DFT results

In experiments on MnRuAs (P-62m) at ambient pressure, the volume is 14.76 Å³/atom (diffraction). Within SevenNet-0 (machine-learned potential), MnRuAs (P6̄2m) (at 3 GPa) (remark: doubtful: it relaxed to a cell whose proportions differ from the given one's by over 8%) is found to have a mean atomic volume of 14.4 A^3/atom.
Mn2PtNi5 (P4/mmm) (-2% uniaxial strain along [100]) was studied in PBEsol, where its length of lattice vector c equals 7.165 Å, its ρ_calc equals 10.89 g cm⁻³, its average nearest-neighbor distance ⟨d_NN⟩ equals 2.476 Å, its shortest Pt nearest-neighbour distance equals 2.524 Å, its first-shell Pt bond distance (max.) equals 2.594 Å and its average strain perpendicular to the loading direction equals 0.765 %.
Within LDA, Al₄PAsSb₂ (Ama2) is found to have a mean atomic volume of 24.8 A^3/atom.
Experiment gives unstrained KI (Fm-3m) a band gap of 6.3 eV (direct). Within HSE06@PBE, CsCl-type potassium iodide ((110) in-plane biaxial strain of +2.4%, no out-of-plane cell relaxation) is found to have a computed minimum direct band gap of 4.532 eV.
Pb₂HfSnO₆ (Pmm2) was studied in HSE06@PBE, where its computed band-gap energy equals 3.94 eV.
Within PBE, CdMn₂ZnTe₄ (Pm) is found to have a formation energy of -0.27 eV per atom.
Within PBE+D3(BJ), MgZnCl₄ (C2/m) ((100)-plane biaxial strain: -0.8%) is found to have a mean atomic volume of 21.6 A^3/atom.
Within vdW-DF, SnC₃ (Imm2) is found to have a D(E) averaged from about 0.2 eV below to about 0.2 eV above E_F of 0.246 states/eV per atom.